formula	space group	case	theory	remark	result	measured
SbBN2	P-3m1	C substituting for N (next to 3 B), 1 in 16	rev-vdW-DF2	-	net magnetic moment of the simulation cell (spin only) 1 μB; maximum spin magnetic moment on a single atom 0.274 μB	-
MgSiN2	R3m	-	HSE06@PBE	-	calculated widest band gap in the vicinity of the Fermi level 2.850 eV; calculated HOMO-LUMO energy gap ΔE$_{HL}$ 2.850 eV	MgSiN2 (Pna21): band gap = 5.6 eV (X-ray emission and absorption)
Hf2S2SeTe	Pm	-	LDA	-	average DOS within approximately ±0.4 eV of the Fermi level 0.183 states/eV per atom	-
GeCo(110) surface	Pm-3m, No. 221	film 4.1 angstroms in thickness	PBE	-	workfunction 4.75 eV	-
CeRuPO(100) surface	P4/nmm, No. 129	film 6.0 angstroms in thickness	CHGNet 0.3.0 (machine-learned potential)	-	surface energy per unit area 0.89 J m-2	-
Ti$_{2}$GeSi$_{3}$(100) surface	C2, No. 5	film 8.4 angstroms in thickness	r²SCAN	-	workfunction 4.25 eV	-
Si5C2Ge3	Cm	(010) surface, 7.1 Å film	LDA	doubtful: it includes the strain energy of another functional's geometry	surface energy per unit area 1.11 J m-2	-
AgGaSeS	I2$_{1}$2$_{1}$2$_{1}$, No. 24	-	PBEsol	-	mean atomic volume 22.5 Å³/atom	-
SiC(010) surface	Cm, No. 8	film 8.4 angstroms in thickness	PBE	-	calculated E$_{g}$ 0.00 eV	bulk SiC (4H, P63mc): band gap = 3.3 eV
AlSb	F-43m	(110) surface, 13.2 Å film	PBEsol+D3	-	electron affinity 4.18 eV	electron affinity = 3.65 eV (single crystal, (110) face, photoelectric threshold minus gap)
Al$_{4}$P$_{3}$As(010) surface	Cm, No. 8	film 9.8 angstroms in thickness	SCAN	doubtful: it includes the strain energy of another functional's geometry	surface energy per unit area 1.02 J m-2	-
HP3-SiS$_{2}$(110) surface	-	film 9.5 angstroms in thickness	HSE06	-	ionization energy 7.50 eV	-
Ge$_{2}$BiSbTe$_{2}$Se$_{3}$	Cm, No. 8	-	MACE-MPA-0 (machine-learned potential)	-	formation energy from the elements -0.19 eV atom⁻¹	-
Cd5S4Te	R3m	-	PBEsol	-	lattice parameter a 4.210 Å; c-axis lattice parameter 51.80 Å; ρ$_{calc}$ 5.123 g/cm3; average nearest-neighbor distance ⟨d$_{NN}$⟩ 2.549 Å; minimum nearest-neighbour distance 2.504 Å	-
Zn$_{2}$TeSe	P-4m2, No. 115	-	Stillinger-Weber (force field)	-	mean atomic volume 25.6 Å³/atom	-
B2 MnZn	Pm-3m, No. 221	Cd substituting for Zn, site fraction 1/16	PBE	-	average DOS within approximately ±0.4 eV of the Fermi level 0.605 states/eV per atom; net magnetic moment of the simulation cell (spin only) 0.000 μB; maximum spin magnetic moment on a single atom 3.360 μB	-
Cs2IBr	I4/mmm	neutral I-on-Br antisite, under -0.8% of biaxial strain in the (001) plane, 32-atom cell, from the pure elements	PBEsol	-	formation energy 0.35 eV	-
TaSi2	I4/mmm	(001) surface, 8.2 Å film	BLYP	doubtful: it includes the strain energy of another functional's geometry	surface energy per unit area 1.26 J m-2	-
SrZn$_{2}$P$_{2}$	C2/m, No. 12	-	PBEsol	-	highest zone-center phonon frequency of the computed cell 311.7 cm-1	-
W$_{2}$MoSi$_{6}$(001) surface	C222, No. 21	film 13.3 angstroms in thickness	PBEsol	doubtful: it includes the strain energy of another functional's geometry	surface energy per unit area 2.25 J m-2	-
MoSeTe	P-6m2, No. 187	Bi substituting for Se, site fraction 1/8	rev-vdW-DF2	-	energy of substitution 1.89 eV	-
Ge$_{3}$SnSi$_{2}$N$_{8}$	R-3m, No. 166	-	PBEsol	-	Ge$_{3}$Si$_{3}$N$_{8}$–Ge$_{3}$Sn$_{3}$N$_{8}$ mixing energy (R-3m endmembers as reference) 78.50 meV per atom	-
EuFe2As2	I4/mmm	-	PET-OMat-S (machine-learned potential)	-	mean atomic volume 17.1 Å³/atom	volume = 18.50 Å³/atom (diffraction)
Rh	Fm-3m	(111) surface, 15.3 Å film	PBE	-	surface energy per unit area 2.04 J m-2	-